Simulation summary

Ca2MgN6C6O6 (R-3) | MACE-MPA-0 (machine-learned potential) | elastic modulus C44: 11.87 GPa | isotropic Poisson ratio (VRH): 0.322
Cd3ZnS2Te2 (R3m) | PBEsol+D3(BJ) | ΔHf: -0.43 eV per atom
VZn2Ga (P4/mmm) | GGA-PBEsol | density of states N(E) averaged over approximately EF ± 0.2 eV: 0.323 states/eV per atom | mean Fermi velocity ⟨vF⟩: 4.540 10⁵ m/s | isotropic shear modulus μ (Hill approximation): 84.20 GPa | VRH Young's modulus: 209.7 GPa | elastic modulus C11: 234.8 GPa | elastic modulus C12: 94.87 GPa
BaSrLuAsO6 (F-43m) | r²SCAN | mass per unit volume: 7.259 g/cm3 | mean nearest-neighbor separation: 2.083 angstrom | unit cell dimension a: 8.054 angstrom | average distance d_avg from Ba to the 12 nearest atoms: 2.852 angstrom | average distance d_avg from Sr to the 12 nearest atoms: 2.852 angstrom
LiVN2 (I-42d) | HSE06 | elastic modulus C13: 77.07 GPa | elastic modulus C33: 166.5 GPa | elastic modulus C44: 70.06 GPa | isotropic Poisson ratio (VRH): 0.256 | longitudinal sound velocity vl (polycrystalline): 7.228 km/s | speed of sound (shear waves, polycrystal): 4.140 km/s
RbCaSbI6 (P312), biaxially strained by +0.75% in the (0001) plane | PET-OMAD-S (machine-learned potential) | average volume per atom: 46.6 Å3/atom
ordered InP0.8As0.2 (I-4m2) | GGA-PBEsol | hole effective mass (harmonic mean over directions): 0.076 m0 | isotropic shear modulus μ (Hill approximation): 31.05 GPa | VRH Young's modulus: 80.22 GPa | elastic modulus C11: 112.7 GPa | elastic modulus C12: 29.22 GPa
YAlF6 (Fm-3m) | HISS | calculated direct gap Eg,dir: 10.70 eV
Ba2LaTaS6 (R-3) | MACE-MPA-0+D3(BJ) (machine-learned potential) | ΔHf: -1.83 eV per atom
TiNbSnC (P-6m2) | HSE06 | density of states N(E) averaged over approximately EF ± 0.2 eV: 0.472 states/eV per atom
wurtzite InP, biaxially strained by -1.6% in the (11-20) plane | PBEsol on HSE06 bands with spin–orbit coupling | electron mobility (directional average, 300 K): 3386 cm²/Vs | mean μe in the strained plane at 300 K: 3409 cm²/Vs | mobility of electrons along the normal to the strained plane at T = 300 K: 3339 cm²/Vs | directionally averaged hole mobility at 300 K: 237.8 cm²/Vs | average hole mobility in the strained plane at 300 K: 293.3 cm²/Vs | 300 K hole mobility in the direction normal to the strained plane: 126.8 cm²/Vs [experiment: InP (cubic, -43m, F-43m): electron mobility = 4600 cm²/(V s) (300 K, undoped); unstrained InP (F-43m): hole mobility = 200 cm²/(V s) (300 K, handbook's upper value for pure samples)]
TiMo7 (Cmmm) | r²SCAN | calculated band-gap energy: 0.00 eV
BiSbIn2O6 (Pmn21), +2% strain along [001], no Poisson relaxation | GGA-PBEsol | total (electronic + ionic) dielectric constant: 50.5
Ti4PdAg (Cmmm) | HISS+SOC | average volume per atom: 16.4 Å3/atom
Ba6GeO8 (Fm-3m) | HSE06 | calculated direct gap Eg,dir: 2.169 eV
LaZn2Ge2 (C2/m) | HSE06 | density of states N(E) averaged over approximately EF ± 0.2 eV: 0.311 states/eV per atom
Sn3Pb6Si (R3m) | r²SCAN | ΔHf: 0.21 eV per atom
Na2Ga2TeSe3 (C2) | AM05 | electron band mass: 0.21 m0
ordered Sr0.5Ca0.5I2 (P2/m), biaxially strained by +1% in the (100) plane | HSE06+D3 | calculated band-gap energy: 4.68 eV
CdHg3ZnS5 (R3m) | Stillinger-Weber (force field) | min. optical phonon freq. at Γ (imag. as negative): 35.26 cm-1
LiGaSeS (I212121) | r²SCAN | hole effective mass (harmonic mean over directions): 0.579 m0 | highest Gamma-point phonon wavenumber of the calculated cell: 361.0 cm-1 | excess enthalpy over a mechanical mixture of I-42d LiGaS2 and I-42d LiGaSe2: 5.064 meV per atom
CoPt2Ni (P2/m), biaxially strained by +2.4% in the (001) plane | GGA-PBEsol | density of states N(E) averaged over approximately EF ± 0.2 eV: 1.296 states/eV per atom | mean Fermi velocity ⟨vF⟩: 2.900 10⁵ m/s | spin polarization ratio near the Fermi energy: -69.82 % | maximum local spin moment: 1.956 μ_B | strain-induced change in total energy: 21.37 meV per atom | average in-plane normal stress (+ tensile, − compressive): 10.26 GPa
Fe6Co4NiPt (C2/m) | GGA-PBEsol | average volume per atom: 11.5 Å3/atom
CdGeAs2 (P-4m2) | r²SCAN | mass per unit volume: 5.465 g/cm3 | mean nearest-neighbor separation: 2.518 angstrom | unit cell dimension a: 4.071 angstrom | lattice parameter c: 6.138 angstrom | average distance from the Ge site to its 4 nearest neighbors: 2.486 angstrom [experiment: CdGeAs2 (chalcopyrite, I-42d): density = 5.6 g/cm³ (pycnometric)]